At the DFT-PBEsol level, ordered Ba₀.₅Ca₀.₅CrO₃ (P4/mmm) (spins alternating (001) planes) shows a unit cell dimension a of 3.807 Å, a lattice parameter c of 7.618 Å, a D_calc of 5.676 g cm⁻³ and an average nearest-neighbor distance of 2.040 Å. At the DFT-PBEsol level, Ag2ZrWO6 (R-3) shows a reciprocal of the direction-averaged inverse hole effective mass of 1.739 m_e. According to rev-vdW-DF2, ordered GeS₀.₂₅Se₀.₅Te₀.₂₅ (Pm) has a unit cell dimension a of 4.463 Å, a unit-cell edge length b of 3.920 Å, a lattice parameter c of 11.10 Å, a D_calc of 5.199 g cm⁻³, an average nearest-neighbor distance of 2.556 Å and a β (conventional cell) of 90.44 degrees. According to MACE-MPA-0 (machine-learned potential), the Cu-Al compound CuAl₅ (P3̄m1) (-3% uniaxial strain along [0001]) (remark: without LO-TO splitting) has a highest Γ-point phonon frequency of 288 cm-1. At the DFT-r2SCAN level, MnCuCd2 (P4/mmm) shows a magnetic moment per atom of 1.0 μB per atom. According to DFT-HSE06, the lead hafnium tin oxide Pb₃Hf₂SnO₉ (P4/mmm) (at 3 GPa) has a theoretical smallest direct gap of 3.623 eV. Measurements on Au (Fm-3m) find a shear modulus of 28 GPa (hard), a Young's modulus of 79 GPa, a C11 of 191 GPa (cubic, single crystal, 298 K, adiabatic) and a C12 of 163.1 GPa (single crystal, 300 K, adiabatic). At the revTPSS level, gold shows a near-Fermi-level density of states (DOS, window half-width ≈ 0.2 eV) of 0.278 states/eV per atom, an average Fermi velocity of 13.59 10⁵ m/s, a Hill-averaged shear modulus GH of 30.17 GPa, a Young's modulus (Voigt–Reuss–Hill average) of 85.69 GPa, a C11 of 200.6 GPa and a C12 of 168.2 GPa. According to DFT-PBEsol, Ge₂BiSb₃Te₈ (Pm) has a unit cell dimension a of 7.339 Å, a unit-cell edge length b of 4.269 Å, a lattice parameter c of 13.39 Å, a D_calc of 7.011 g cm⁻³, an average nearest-neighbor distance of 2.941 Å and a β (conventional cell) of 100.7 degrees. According to PBE+D3(BJ), ordered Hf₀.₅Zr₀.₅Se₂ (P3̄m1) (remark: without LO-TO splitting) has a highest Γ-point phonon frequency of 259 cm-1. At the DFT (LDA) level, hexagonal-diamond germanium (P6₃/mmc) (-2.4% biaxial strain in the (10-10) plane) (remark: doubtful: the k-mesh, or the interpolation on it, may be too coarse) shows a min. optical phonon freq. at Γ (imag. as negative) of 39.34 cm-1. At the PW91 level, the yttrium scandium indium nitride Y₂Sc₂InN₅ (R3m) (remark: doubtful: it includes the strain energy of another functional's geometry) shows a formation enthalpy of -1.6 eV per atom. At the DFT-r2SCAN level, TiMoAl6 (C2/m) shows a near-Fermi-level density of states (DOS, window half-width ≈ 0.2 eV) of 0.197 states/eV per atom. At the DFT-PBEsol level, NaBr (Fm-3m) (on the lattice of NaCl) shows an average nearest-neighbor distance of 2.797 Å and a mean bond length between the Br site and its 6 nearest neighbours of 2.797 Å. At the WC level, the lithium carbide LiC (F4̄3m) shows a near-Fermi-level density of states (DOS, window half-width ≈ 0.2 eV) of 1.140 states/eV per atom and an average Fermi velocity of 3.594 10⁵ m/s. According to DFT-PBE, Bi₂SbSe₃ (P3m1) (remark: doubtful: it includes the strain energy of another functional's geometry) has a formation enthalpy of -0.3 eV per atom. According to WC, the magnesium manganese sulfide MgMn₄S₆ (R3̄) (-2.4% biaxial strain in the (0001) plane) has a near-Fermi-level density of states (DOS, window half-width ≈ 0.4 eV) of 0.599 states/eV per atom, a spin polarisation near the Fermi level of 0.19 % and a highest spin magnetic moment among all atomic sites of 2.856 μB.